DFT results

| Formula | Space group | System | Theory | Remark | Result | measured |
|---|---|---|---|---|---|---|
| AuTe₂Br | No. 63 | - | r²SCAN+rVV10 | - | average volume per atom 28.4 A^3/atom | - |
| zinc diselenite | No. 60 | - | an independent-particle absorption spectrum (r²SCAN, shifted to HSE06's gap) | - | birefringence at a wavelength of 589 nm 0.087; real refractive index (589 nm) 2.03; calculated absorption onset offset E$_{onset}$ − E$_g$ 0.31 eV | - |
| Cu$_2$CaNaSb$_2$ | No. 164 | - | r2SCAN | - | calculated E$_g$ 0.00 eV | - |
| GaPd$_2$Sr | No. 166 | wavelength: 800, thickness: 10 | PBEsol, for the best-conducting or the mean polarisation | above a zero of ε1 at 6.43 eV that is too damped to count | lowest plasmon energy (best-conducting or mean polarization) 10.11 eV | - |
| PbBOF$_3$ | No. 4 | - | G0W0 with spin-orbit coupling | - | calculated E$_g$ 6.76 eV | - |
| K$_3$GeO$_3$NH$_2$ | No. 2 | - | G0W0 with spin-orbit coupling | - | calculated E$_g$ 6.18 eV | - |
| AlCuSi$_2$As$_4$ | No. 7 | - | HSE06 | - | calculated E$_g$ (direct) 1.59 eV; volumetric mass density 4.37 g/cm³; E$_{compound}$ − E$_{competing}$ phases 9 meV per atom | - |
| TlLi$_2$Sb | No. 225 | - | HSE06 | - | calculated E$_g$ (direct) 0.48 eV | - |
| BeLaB | No. 187 | - | r2SCAN | - | net magnetic moment μ 0.05 μB/atom | - |
| Cu₂CdTiTe₄ | No. 111 | - | r2SCAN | - | static ε$_r$ 8.9 | - |
| Cd$_2$Pd$_2$Ca | No. 139 | - | r2SCAN | - | solar absorptance of a flat surface 30 %; −ε′/ε″ (633 nm) 0.99; power reflection coefficient at 633 nm 69 %; T$_{vis}$ (daylight, 10 nm thick film) 38 %; reflectance difference between polarizations at 633 nm 0 points; principal plasma energy ratio ħω_p,mid/ħω_p,max 1 | - |
| ReCdCO$_6$ | No. 2 | - | r2SCAN | - | enthalpy of formation -1.53 eV/atom | - |
| Sc2TiPt3 | Immm | - | r²SCAN, from the optical spectrum | - | intraband plasma frequency 3.82 eV | - |
| GaTeI | No. 58 | - | r²SCAN+D4 | - | m$_e$* 0.43 m0 | - |
| Pd3Zn4 | Immm | - | r²SCAN+rVV10 | - | net magnetic moment μ 0.00 μB/atom | - |
| alpha-zirconium nitride bromide | - | - | r²SCAN+D4 | - | enthalpy of formation -1.92 eV/atom | - |
| LiMgSBr | P4/nmm | - | r2SCAN | - | net magnetic moment μ 0.00 μB/atom | - |
| aluminogermanate sodalite Al$_3$Na$_4$Ge$_3$O$_{12}$I | - | - | r2SCAN | - | volumetric mass density 3.05 g/cm³; E$_{compound}$ − E$_{competing}$ phases -17 meV per atom; atomization energy per atom 5.07 eV/atom | - |
| Bi$_2$Mn$_2$Ca | No. 164 | - | r²SCAN+rVV10 | - | maximum local magnetic moment 4.31 μ_B; magnetisation μ$_{0M}$ 0.00 T; lowest energy among non-FM spin configurations, referenced to FM -216 meV per magnetic atom | ordered moment 3.85 μB (trigonal CaAl2Si2-type, for Mn, neutron diffraction) |
| ZnLi$_2$F$_4$ | No. 12 | - | r²SCAN+rVV10 | - | lowest zone-center optical phonon frequency 60 cm⁻¹; maximum zone-center phonon frequency with LO-TO splitting 673 cm⁻¹; total width Δω of the hyperbolic spectral ranges 392 cm⁻¹; lowest polar transverse optical phonon frequency ω$_{TO}$ 149 cm⁻¹ | - |
| huanzalaite (magnesium tungstate) | - | temperature: 300 | Boltzmann equation in PET-MAD, on a structure that the potential relaxed and DFT didn't | - | relative coherence contribution to the lattice thermal conductivity at room temperature (BTE, machine-learned potential) 5 %; MLIP-BTE ratio of four-phonon to total scattering for heat-conducting modes at room temperature 4 %; phonon MFP at 50% of cumulative κ$_L$ at room temperature from the Boltzmann transport equation with an MLIP 22.9 nm | - |
| Nb$_7$Zr | No. 123 | - | r2SCAN | - | average volume per atom 18.7 A^3/atom | - |
| LuGeF$_7$ | No. 176 | - | HSE06 | - | calculated E$_g$ 8.23 eV | - |
| Rh$_8$Ca$_3$B$_6$ | No. 69 | - | r2SCAN | - | net magnetic moment μ 0.00 μB/atom | - |